YAG (Al5Y3O12) (Ia-3d); revTPSS; average volume per atom: 10.9 Å^3/atom [experimental value: volume = 10.77 Å³/atom (293 K, diffraction)]
triclinic Mo2Ag2O7; HSE06+D3; average volume per atom: 13.2 Å^3/atom [experimental value: volume = 13.37 Å³/atom (diffraction)]
Li2In2SiSe6 (Cc); vdW-DF-cx; average volume per atom: 25.0 Å^3/atom [experimental value: volume = 25.07 Å³/atom (296 K, diffraction)]
cubic Laves phase Al2Y; PBEsol, at 300 K with vibrations, on the crystal relaxed again in that; average volume per atom: 20.1 Å^3/atom
intermetallic YAu3 (Pmmn); PET-MAD (a learned potential that was trained on r²SCAN), at its own relaxed structure and not DFT's; average volume per atom: 20.1 Å^3/atom
MgNi3C (Pm-3m); r²SCAN0; average volume per atom: 10.6 Å^3/atom
Ti4Ni2O (Fd-3m); HSE; average volume per atom: 12.8 Å^3/atom [experimental value: volume = 12.98 Å³/atom (diffraction)]
monoclinic NbInO4; r²SCAN, at 300 K with vibrations; average volume per atom: 12.2 Å^3/atom [experimental value: volume = 11.96 Å³/atom (diffraction)]